Calculated properties

MgSiN₂ [No. 160]
functional: GGA-PBE
remark: without LO-TO splitting
top zone-centre optical mode: 1030 1/cm
measured: MgSiN2 (wurtzite-derived orthorhombic, Pna21): highest zone-centre phonon = 1026 cm⁻¹ (powder, Raman)

TiTaSi₂ [No. 25]
functional: DFT-LDA
density of states within about 0.2 eV of the Fermi energy: 0.401 states/eV per atom
mean carrier speed at the Fermi energy: 6.192 10⁵ m/s